NbTa [P4/mmm] by PBEsol -> electronic DOS in a window of about ±0.2 eV centered on the Fermi energy 1.184 states/eV per atom
SnGeTe2 [C2/m], +1.5% biaxial strain in the (100) plane by r²SCAN -> average volume per atom 30.2 Å³ per atom
GeO6SnZn2 [R3, no. 146], -3% biaxial strain in the (0001) plane by PBE -> lattice parameter a 5.066 Å, lattice constant c 14.13 Å, density ρ 6.631 g/cm³, mean nearest-neighbor separation 1.942 Å, minimum first-shell coordination distance d_min of Zn 1.973 Å, first-shell Zn bond distance (max.) 1.990 Å
I6K4Pb [Pbam, no. 55], +3% uniaxial strain along [001] by PBEsol -> first-shell Pb bond distance (max.) 3.225 Å, mean lateral strain ε_lat -0.733 %
Be2CaN2 [P-3m1, no. 164] by PBEsol -> bulk modulus B 165 GPa
Pr2NiO4 [P42/ncm] by PBE+U -> average volume per atom 13.6 Å³ per atom [measured: volume = 13.10 Å³/atom (diffraction)]
STeW [R3m, no. 160] by PBE+D3(BJ) -> average volume per atom 20.6 Å³ per atom
Fe6GeSi [P4/mmm] by PET-OMat-S (machine-learned potential) -> C44 105.8 GPa
ordered GaAs0.75Sb0.25 [R3m, no. 160] by HSE06 -> calculated direct gap Eg,dir 0.423 eV [measured: GaAs0.75Sb0.25 (alloy, F-43m): band gap = 1.08 eV (film, 300 K, photoemission)]
HgZnSSe [R3m], +3% biaxial strain in the (0001) plane by PBEsol -> lattice parameter a 4.191 Å, lattice constant c 19.50 Å, density ρ 6.330 g/cm³, mean nearest-neighbor separation 2.426 Å, minimum first-shell coordination distance d_min of Se 2.517 Å, first-shell Se bond distance (max.) 2.651 Å
Ag2Au3Pd4Sn3 [P-3m1, no. 164], -2.4% biaxial strain in the (11-20) plane by r²SCAN -> average volume per atom 17.3 Å³ per atom
Hg2SeTe [P-4m2] by MACE-MPA-0+D3(BJ) (machine-learned potential) -> lowest ω_opt(Γ) (< 0 if imaginary) 15.25 cm^-1
Ge2Sc2Te5 [P-3m1, no. 164], +3% uniaxial strain along [1-100] by optB86b-vdW -> calculated band gap 0.68 eV
anatase TiO2 [I41/amd], +3% biaxial strain in the (001) plane by GFN1-xTB (tight binding) -> average volume per atom 10.4 Å³ per atom [measured: unstrained TiO2 (I41/amd): volume = 11.36 Å³/atom (diffraction)]
FeNi2Pt3 [P2/m, no. 10], -1.6% biaxial strain in the (001) plane by PET-OMat-S (machine-learned potential) -> ΔE vs. the undeformed cell 9.728 meV atom⁻¹, half-trace of the in-plane stress tensor (compression negative) -7.506 GPa
C5PbSi4 [R3m, no. 160] by LDA -> average volume per atom 11.6 Å³ per atom
PbZrO3 [P4mm] by HSE06 -> calculated band gap 3.16 eV
HfSeTe, freestanding sheet, +1.2% biaxial strain in its plane by PBE -> mean nearest-neighbor separation 2.759 Å, thickness d from the bottommost to the topmost atom 3.298 Å, minimum first-shell coordination distance d_min of Hf 2.685 Å, first-shell Hf bond distance (max.) 2.909 Å
ordered Mg0.5Zn0.5O [P4/mmm, no. 123] by LDA (remark: doubtful: it includes the strain energy of another functional's geometry) -> ΔE relative to the C2/m configuration -5.139 meV atom⁻¹
AgLiSe [P4/nmm, no. 129], +2% biaxial strain in the (001) plane by PBEsol (remark: doubtful: the gap is so narrow that the bands may be crossed or inverted) -> calculated direct gap Eg,dir 0.694 eV
KNi2O4Rb3 [Amm2, no. 38], +1.2% biaxial strain in the (001) plane by PBE -> maximum spin magnetic moment on a single atom 1.181 Bohr magnetons, ΔE vs. the undeformed cell 0.935 meV atom⁻¹, half-trace of the in-plane stress tensor (compression negative) 0.474 GPa
HfSSe [R3m, no. 160], -1.2% uniaxial strain along [1-100] by r²SCAN -> calculated direct gap Eg,dir 1.301 eV
In5ScN6 [P31m] by r²SCAN -> C13 98.79 GPa, C33 212.4 GPa, C44 50.59 GPa, Poisson's ratio νH in the Hill approximation 0.332, longitudinal wave velocity of the polycrystalline aggregate 5.807 km/s, S-wave velocity of the polycrystalline material 2.910 km/s
AlN2W [P3m1, no. 156], +2.4% biaxial strain in the (0001) plane, other dimensions held by PBE -> calculated band gap 0.00 eV